DFT results

HgPbS2 (P-4m2) / HSE06 / volume: 30.6 Å³/atom
1T-TiSe2 (P-3m1), +1.2% uniaxial strain along [1-100] / r²SCAN+D3(BJ) / volume: 21.9 Å³/atom [observed: unstrained TiSe2 (P-3m1): volume = 21.60 Å³/atom (diffraction)]
MgHg2S3 (Cmc21) / PET-OMAD-S (machine-learned potential) / volume: 24.3 Å³/atom
InAl5As3Bi3 (P3m1) / r2SCAN / volume: 28.3 Å³/atom
Ga3AlN3Sb (Cm), under biaxial strain of -1.2% in the (001) plane / PET-OMat-S (machine-learned potential) / volume: 14.9 Å³/atom
AgCuPS4 (I-4), under biaxial strain of -4.5% in the (001) plane / LDA / volume: 19.7 Å³/atom
Zn5Se3STe (Cm), under biaxial strain of +2% in the (001) plane / CHGNet 0.3.0 (machine-learned potential) / volume: 24.4 Å³/atom
CsNaBr2 (R-3m), at 3 GPa / PBEsol / volume: 30.5 Å³/atom
fluorite-type nickel disilicide, under biaxial strain of -1.5% in the (110) plane / PBEsol / volume: 12.8 Å³/atom [observed: unstrained NiSi2 (Fm-3m): volume = 13.17 Å³/atom (diffraction)]
TiOsAl2 (F-43m) / PBEsol / volume: 14.2 Å³/atom
NbMo3 (Immm), at 8 GPa / r²SCAN+SOC / volume: 15.7 Å³/atom
alpha-tin monosulfide, under biaxial strain of +1.5% in the (001) plane / LDA / volume: 23.3 Å³/atom [observed: unstrained SnS (Pnma): volume = 24.31 Å³/atom (diffraction)]
Fe2BiNbO6 (R3) / rVV10 / volume: 12.5 Å³/atom
YInGa2N4 (I-4), under biaxial strain of -2.4% in the (001) plane / PBEsol / volume: 13.6 Å³/atom
InTaSe4 (P2/c) / HSE06 / volume: 24.9 Å³/atom
BaHfN2 (P4/nmm) / PBEsol / volume: 17.5 Å³/atom
Zn3CdSb8 (P1) / HSE06 / volume: 32.6 Å³/atom
InAl2AsP2 (P3m1) / HSE06 / volume: 23.0 Å³/atom
TiVP (P-62m) / MACE-MPA-0 (machine-learned potential) / volume: 13.5 Å³/atom
Y6Pd2LiZn3 (I4mm) / MACE-MPA-0 (machine-learned potential) / volume: 22.8 Å³/atom
GaBNP (P3m1), under biaxial strain of -4.5% in the (10-10) plane / r2SCAN / volume: 11.0 Å³/atom
zinc tantalate (P42/mnm), -3% strain applied along the [001] axis / MACE-MPA-0 (machine-learned potential) / volume: 11.8 Å³/atom [observed: unstrained ZnTa2O6 (Pbcn): volume = 11.32 Å³/atom (diffraction)]
MgAl3 (Fmmm) / HSE12 / volume: 17.6 Å³/atom
TlClBr2 (P1) / rVV10 / volume: 31.5 Å³/atom
α-VIr (Cmmm) / LDA / volume: 13.1 Å³/atom [observed: volume = 13.67 Å³/atom (diffraction)]
SrMgAl4 (P6/mmm), +1% strain applied along the [11-20] axis / HISS / volume: 22.4 Å³/atom
zinc oxide (P3m1) / PBEsol / volume: 11.8 Å³/atom [observed: ZnO (P63mc): volume = 11.80 Å³/atom (diffraction)]
V2CO (R3m) / LDA / volume: 8.6 Å³/atom
HfNbWAl9 (Fmm2) / HSEsol / volume: 15.5 Å³/atom
TaRuPtNi (Pmmm) / MACE-MPA-0 (machine-learned potential) / volume: 14.4 Å³/atom
Al2BP2As (I-4m2) / r2SCAN / volume: 18.1 Å³/atom
Ti6CN5 (R32) / r²SCAN+rVV10 / volume: 9.9 Å³/atom